DFT results

monoclinic LuWN$_3$ (P2$_1$/m, #11) | PET-OMAD-S (machine-learned potential) (remark: without LO-TO splitting) | top optical phonon: 924 cm-1
rhombohedral Ti$_2$Ni$_2$GeSi (R3m, #160) | SevenNet-l3i5 (machine-learned potential) | elastic constant C44: 53.31 GPa | Poisson's ratio (Hill average): 0.361 | longitudinal speed of sound in a polycrystal: 6.444 km/s | transverse speed of sound in a polycrystal: 3.004 km/s | elastic Debye temperature: 412.3 K
monoclinic Mg$_5$HgO$_6$ (P2/m, #10) | mTASK | calculated smallest direct gap: 2.753 eV
VW2MoSi8 (P4/mmm) | r2SCAN | density of states within about 0.4 eV of the Fermi level: 0.215 states/eV per atom
NiO (R-3m) | HISS | net moment: 0.00 μB/atom
tetragonal BaCu$_2$P$_2$ (P4/nmm, #129) | OFR2 | density of states within about 0.2 eV of the Fermi level: 0.401 states/eV per atom
tetragonal B$_3$N$_2$As (I-4m2, #119) | GFN1-xTB (tight binding) | volume: 8.3 Å³/atom
cubic IrGe (P2$_1$3, #198) | LDA+SOC | density of states within about 0.2 eV of the Fermi level: 0.182 states/eV per atom
Cs2Rb2KNa3S4 (Fmm2) | LDA | energy of formation: -1.31 eV/atom
orthorhombic ScV$_3$O$_4$Br$_4$ (Fmm2, #42) | r2SCAN+D3(BJ) | highest zone-centre vibration of the computed cell: 669.2 cm⁻¹ | largest spin moment on one atom: 1.653 μB | energy of mixing from ScOBr and VOBr in the Pmmn structure: 5.820 meV/atom
cubic PbSe$_2$ (Pa-3, #205), +2.4% biaxial strain in the (111) plane | HSE06 (remark: without LO-TO splitting) | top optical phonon: 280 cm-1
monoclinic Ta$_{10}$CoCu (C2/m, #12) | PBEsol | volume: 16.6 Å³/atom
tetragonal Li$_2$TlAlSe$_4$ (I-4, #82) | vdW-DF-C09 | bulk modulus: 34 GPa
trigonal Cd$_2$Hg$_2$STe$_3$ (P3m1, #156) | HSE06 | calculated band gap: 0.24 eV
cubic CaSn$_3$Te$_4$ (Pm-3m, #221) | r2SCAN | elastic Debye temperature: 220.5 K
tetragonal CsNaOsO$_4$ (I-4, #82), -1% biaxial strain in the (100) plane | r2SCAN | volume: 23.1 Å³/atom
hexagonal VNbC$_2$ (P-6m2, #187) | r2SCAN (remark: without LO-TO splitting) | top optical phonon: 755 cm-1
tetragonal HfPd$_2$Ni (I4/mmm, #139) | r2SCAN | density of states within about 0.2 eV of the Fermi level: 0.495 states/eV per atom | mean Fermi velocity: 3.772 10⁵ m/s
BaCaTi2O6 (R3) | RPA@r2SCAN | energy of formation: -3.26 eV/atom
rhombohedral MgHg$_3$SeTe$_3$ (R3m, #160), on the lattice of CdHg3SeTe3 | B3PW91 | calculated band gap: 0.94 eV
orthorhombic CaIn$_2$O$_4$ (Cmcm, #63), +0.5% biaxial strain in the (100) plane | HSE06 | calculated band gap: 3.17 eV; vs observed: unstrained CaIn2O4 (orthorhombic, Pnma): band gap 3.88 eV (powder, diffuse reflectance)
tetragonal HfZrO$_4$ (P-4m2, #115) | SCAN0 | calculated band gap: 7.09 eV
orthorhombic In$_3$AlSb$_2$As$_2$ (Pmm2, #25) | MACE-MPA-0 (machine-learned potential) | volume: 31.1 Å³/atom
tetragonal LaRu$_2$Ge$_2$ (I4/mmm, #139) | PBEsol | resistivity times mean free path, ρλ (along c): 9.422 10⁻¹⁶ Ω m²